According to PBEsol, a sheet of InTe has a VBM depth below vacuum of 5.49 eV. According to AM05, Hf3TiS8 (P-4m2) has a harmonic mean of the directional hole effective masses of 0.277 m_e. According to PBE, CaSc2Sn2 (P4mm) (remark: doubtful: the gap is so narrow that the bands may be crossed or inverted) has a computed direct band gap of 0.282 eV. At the Tersoff (force field) level, 3C-SiC (F-43m) shows a mean atomic volume of 10.4 Å³ per atom. When SiC (F-43m) is measured, the volume is 10.35 Å³/atom (diffraction). According to PET-OMat-S (machine-learned potential), Ga3Al3N3As2P (P31m) (remark: without LO-TO splitting) has a maximum zone-center phonon frequency (no LO-TO splitting) of 646 1/cm. According to PBEsol, Cd2Hg2SeSTe2 (Pmm2) (under biaxial strain of -2.25% in the (010) plane) has a lattice parameter along the a axis of 4.317 Å, a b lattice parameter of 9.061 Å, a lattice parameter c of 6.067 Å, a mass density of 6.942 g/cm3, a ⟨dNN⟩ of 2.623 Å and a shortest Se–neighbor distance in the first coordination shell of 2.622 Å. At the EAM (force field) level, antifluorite magnesium plumbide shows a mean atomic volume of 30.6 Å³ per atom. Experimentally, it has a volume of 26.62 Å³/atom (diffraction). According to PBE, Bi2RuAlO6 (Fm-3m) (at 2 GPa) (remark: doubtful) has a max. atomic spin moment ms of 0.396 Bohr magnetons. At the PW91 level, NaLiBa6N2 (P-6m2) (+3% biaxial strain parallel to (0001), zero out-of-plane strain) shows a DOS within ~0.2 eV of EF of 0.755 states/eV per atom. According to EAM (force field), Fe8Co7Ni (P4/mmm) (under biaxial strain of -0.5% in the (001) plane) has a strain energy of 0.202 meV per atom and an average in-plane stress (σxx + σyy)/2 (tensile > 0) of -0.578 GPa. According to rSCAN, GeBi3SbS7 (P3m1) has a computed direct band gap of 0.739 eV. According to PET-MAD-S 1.6 (machine-learned potential), Tl2Y2S3O (Pm) (under biaxial strain of -1% in the (001) plane) has a strain energy of 1.943 meV per atom and an average in-plane stress (σxx + σyy)/2 (tensile > 0) of -1.232 GPa.